First-principles data

At the AM05 level, RuAsSe (P2$_1$) (biaxial ε$_∥$ = +3%, (001) plane) shows a theoretical minimum direct band gap of 0.947 eV. According to HSE, Lu2ScAlO6 (C2/m) has a theoretical minimum direct band gap of 5.556 eV and a directionally averaged hole effective mass (harmonic mean) of 1.174 m₀. At the DD-r2SCANH level, V2MoO8 (Cmm2) (+1.5% uniaxial strain along [100], other dimensions held) shows a theoretical minimum direct band gap of 2.722 eV. At the DD-RSH-CAM level, GeH2ClI (Pna21) shows a theoretical minimum direct band gap of 6.271 eV. According to HSE06+D3, C4H10N4S2 (P-1) (at 4 GPa) has a theoretical minimum direct band gap of 4.585 eV. According to HSE06+D3(BJ), the calcium aluminum telluride Ca$_2$Al$_2$Te$_5$ (P$\bar{3}$m1) has a theoretical minimum direct band gap of 1.090 eV. According to HSE06+D3(BJ), C$_2$H$_2$N$_6$O$_4$ (P2$_1$/c) (pressure: 1.5 GPa) has a theoretical minimum direct band gap of 4.856 eV. At the rSCAN level, BeTe (beryllium telluride) (P4$_2$/mnm) shows a theoretical minimum direct band gap of 2.566 eV. In experiments on BeTe (F-43m), the smallest direct gap is 4.2 eV. At the evGW0@r2SCAN level, C$_{14}$H$_8$Se$_2$ (P2$_1$/c) shows a theoretical minimum direct band gap of 4.334 eV. At the evGW0@r2SCAN level, InSiO$_3$ (P$\bar{3}$1m) (-3% strain along the [1$\bar{1}$00] axis, no transverse cell relaxation) shows a theoretical minimum direct band gap of 4.958 eV. At the LDA level, GaAlAs2 (P3m1) shows a theoretical minimum direct band gap of 0.741 eV. According to GW (G0W0 from PBE), C$_4$H$_6$Cl$_{10}$Sn$_4$ (P$\bar{1}$) has a theoretical minimum direct band gap of 4.985 eV. At the GGA-PBEsol level, alpha-PbO2-type tin dioxide (biaxial ε$_∥$ = -3%, (100) plane) shows a theoretical minimum direct band gap of 1.358 eV. As measured, SnO2 (Pbcn) has a band gap of 3.74 eV (film, optical transmission). According to DD-RSH-CAM, UAs$_2$O$_6$ (P$\bar{3}$m1) has a theoretical minimum direct band gap of 3.246 eV. According to TASK, CBr4N2S3 (Pna21) (at 2 GPa) has a theoretical minimum direct band gap of 1.620 eV. At the HSE06+D3(BJ) level, C$_{12}$H$_{14}$N$_4$O$_6$Zn (P$\bar{1}$) shows a theoretical minimum direct band gap of 4.179 eV.